Calculated properties

copper cobalt nickel germanide CuCoNiGe$_2$ [Pm], superlattice period 2 + 2 / DFT (PBE) / density: 8.251 g/cc / average nearest-neighbor distance: 2.433 angstrom / cell length a: 5.017 angstrom / unit-cell edge length b: 3.872 angstrom / lattice constant c: 6.763 angstrom / lattice parameter β (conventional cell): 90.69 °
Au-Cu-Sn compound Au$_3$CuSn$_4$ [P2/m] / PBE+D3(BJ) / formation enthalpy: -0.2 eV per atom
rock-salt zirconium nitride [Fm$\bar{3}$m] / DFT (PBEsol) / mean atomic volume: 12 Å³ per atom; vs measured: volume = 11.99 Å³/atom (diffraction)
cubic strontium manganese tungsten oxide Sr2MnWO6 [Fm-3m] / HSEsol (remark: doubtful: the step to a band edge, which was taken from another method's bands, may not hold here) / calculated bandgap energy: 0.3 eV